First-principles data

VTa5 (No. 123), +3% uniaxial deformation along [110] | HISS | density of states within about 0.2 eV of the Fermi level: 1.019 states/eV per atom | energy relative to the unstrained cell: 6.171 meV/atom | uniaxial stress, positive in tension: 4.204 GPa
AlTi (No. 8) | HISS | calculated band gap: 0.00 eV [measured: AlTi (P4/mmm): band gap 0 eV (metallic, no gap)]
Na2K4AsP (No. 187) | r2SCAN meta-GGA | calculated band gap: 0.70 eV
InSc2N3 (No. 139) | PET-MAD-S 1.6 (machine-learned potential) | volume: 11.8 Å³/atom
Zn3BeTe4 (No. 156) | PET-OMAD-S+D3(BJ) (machine-learned potential) | volume: 25.6 Å³/atom
Pb2ClF5 (I4mm) | DFT-LDA | volume: 23.3 Å³/atom
Gd2AsO2 (I4/mmm) | DFT (PBEsol) | transverse speed of sound in a polycrystal: 2.054 km/s | elastic Debye temperature: 260.3 K
Sn2Cu (No. 140) | PET-OMAD-S (machine-learned potential) | lowest optical phonon at the zone centre (negative if imaginary): 72.74 cm⁻¹
Bi3Al2Ga (No. 31) | r2SCAN meta-GGA (remark: metallic, and in good metals electrons carry most of the heat; the lattice part leaves out scattering by electrons, so may be too high) | lowest optical phonon at the zone centre (negative if imaginary): 32.80 cm⁻¹ | mean lattice thermal conductivity at 300 K: 17.10 W/(m K) | mean lattice thermal conductivity at 300 K with a single isotope of each element: 17.14 W/(m K)
MgYPdAg (F-43m) | DFT-LDA (remark: without LO-TO splitting) | highest zone-center phonon: 228 cm-1
LaAlGe (P-6m2) | HISS | volume: 23.3 Å³/atom [measured: LaAlGe (I41md): volume 23.23 Å³/atom (diffraction)]
Cu3Mo (No. 225) | DFT (PBEsol) | calculated band gap: 0.00 eV
Pb2Ca6NF (No. 225) | DFT (PBEsol) | volume: 23.2 Å³/atom
WRb3O3F3 (No. 146), lattice parameters set to K3WO3F3 values | r2SCAN meta-GGA | static dielectric constant: 6.1
B4P2AsSb (No. 25), 15 GPa | DFT (PBEsol) | calculated band gap: 0.46 eV
Zn2SbTe (No. 38) | DFT (PBEsol) | density: 7.088 g/cm³ | mean distance to the nearest neighbour: 2.726 Å | lattice constant a: 4.945 Å | lattice constant b: 5.443 Å | lattice constant c: 6.617 Å | mean distance from the Zn site to its 7 nearest neighbours: 2.798 Å